Calculated properties

cubic ordered Mg0.25Hg0.75Se (P-43m); DFT-r2SCAN; bulk modulus: 50 GPa
monoclinic Hf2 K2 S5 (C2/c); r2SCAN+rVV10; bulk modulus: 33 GPa
monoclinic Cu2 Nb8 O21 (C2/m); DFT-r2SCAN; bulk modulus: 225 GPa
monoclinic Cu1 La1 S1 Te1 (P21/c); r2SCAN+rVV10; bulk modulus: 69 GPa
monoclinic Ag3 Ba2 In1 (Cm); DFT-r2SCAN; bulk modulus: 34 GPa
monoclinic Ge1 Rb2 S3 (C2/m); DFT-r2SCAN; bulk modulus: 18 GPa
tetragonal Mg2 Na3 Sn1 (I41/amd), non-spin-polarized; DFT-r2SCAN; bulk modulus: 25 GPa
Ca2SnO4 (Pbam); DFT-r2SCAN; bulk modulus: 132 GPa; vs observed: bulk modulus = 125 GPa (orthorhombic Pb2PtO4-type, 300 K, high-pressure synchrotron powder XRD)
orthorhombic Ga2 Sr1 Te4 (Cccm); r2SCAN+rVV10; bulk modulus: 28 GPa
tetragonal Cd1 Na2 S4 Sn1 (I-4); r2SCAN+rVV10; bulk modulus: 27 GPa
GaV3O8 (Cm); r2SCAN+U; bulk modulus: 149 GPa
La2SiP (Cmcm); DFT-r2SCAN; bulk modulus: 71 GPa
Zn3MnS4 (P3m1); r2SCAN+rVV10; bulk modulus: 76 GPa
tetragonal Ga2 Mg1 N4 Sn1 (I-42m); r2SCAN+rVV10; bulk modulus: 166 GPa
orthorhombic P2 S1 Tb3 (Immm); DFT-r2SCAN; bulk modulus: 95 GPa
monoclinic Hf1 O12 Si4 Sn1 (C2/c); DFT-r2SCAN; bulk modulus: 94 GPa
cubic Cs2AgBiCl6; DFT-r2SCAN; bulk modulus: 28 GPa
trigonal C1 Ca2 F2 N2 (P-3m1); r2SCAN+rVV10; bulk modulus: 84 GPa
cubic Cu4 O4 S1 Te1 (P213); DFT-r2SCAN; bulk modulus: 59 GPa
orthorhombic Hf2 N2 Sc1 (Immm); DFT-r2SCAN; bulk modulus: 179 GPa
rhombohedral Au4 La8 Pd1 (R-3m); DFT-PBEsol; bulk modulus: 41 GPa
orthorhombic Cu1 Fe1 O6 Pb2 Sr2 (Pnc2); r2SCAN+U; bulk modulus: 83 GPa
monoclinic Co1 Mg2 O8 Ta2 (C2/c); r2SCAN+U; bulk modulus: 156 GPa
orthorhombic Mg2 Se4 Si1 (Pnma); r2SCAN+rVV10; bulk modulus: 51 GPa